{"formula": "PbO", "sg": "P63mc", "xc": "optB88-vdW", "volume [Å³ per atom]": 22, "experiment": "PbO (P4/nmm): volume 19.88 Å³/atom (300 K, diffraction)"}
{"formula": "Ni₅FeCo₄", "sg": "P4/mmm", "xc": "PBEsol", "net magnetic moment [μB per atom]": 1.3}
{"formula": "Sc₃PbO", "sg": "Pm3̄m", "xc": "PBEsol", "density of states within about 0.2 eV of the Fermi level [states/eV per atom]": 1.001, "shear modulus (Hill average) [GPa]": 33.90, "Young's modulus (Hill average) [GPa]": 91.71, "elastic constant C11 [GPa]": 136.0, "elastic constant C12 [GPa]": 87.61, "elastic constant C44 [GPa]": 42.48}
{"formula": "V₂PtNi₃", "sg": "P4/mmm", "xc": "HSE06", "bulk modulus [GPa]": 234}
{"formula": "Ag₃VSe₄", "sg": "Imm2", "xc": "BEEF-vdW", "remark": "doubtful: it includes the strain energy of another functional's geometry", "formation energy [eV per atom]": -0.2}
{"formula": "MgSn₄Te₅", "sg": "I4/m", "xc": "SOGGA", "bulk modulus [GPa]": 49}
{"formula": "Ni₃AgCu₂Au₂", "sg": "R3m", "xc": "r2SCAN+rVV10", "density of states within about 0.2 eV of the Fermi level [states/eV per atom]": 0.786}
{"formula": "U₂N₂Te", "sg": "P3̄m1", "xc": "HSE03", "calculated band gap [eV]": 0.0}